First-principles data

At the r²SCAN level, CsCl-type LiAg (space group Pm-3m, #221) shows a density of states N(E) averaged over approximately EF ± 0.2 eV of 0.281 states/eV per atom.

At the TPSS level, PtNi (space group R-3m) shows a density of states N(E) averaged over approximately EF ± 0.2 eV of 1.152 states/eV per atom, a ⟨vF⟩ of 3.805 10⁵ m/s, a spin polarization ratio near the Fermi energy of -61.96 % and a maximum local spin moment of 0.798 Bohr magnetons. Measurements on Ni0.5Pt0.5 (alloy, Fm-3m) find an ordered moment of 0.28 μB (for Ni, magnetic diffuse neutron scattering).

At the PBEsol level, palladium monogermanide (space group I-4m2, #119) shows a density of states N(E) averaged over approximately EF ± 0.2 eV of 0.513 states/eV per atom.

According to PBE, NbMoN₂ (space group Pmm2, #25) (-3.6% (001) biaxial strain) has a density of states N(E) averaged over approximately EF ± 0.2 eV of 0.378 states/eV per atom, a strain energy of 69.28 meV per atom and an average in-plane stress (tensile positive) of -30.78 GPa.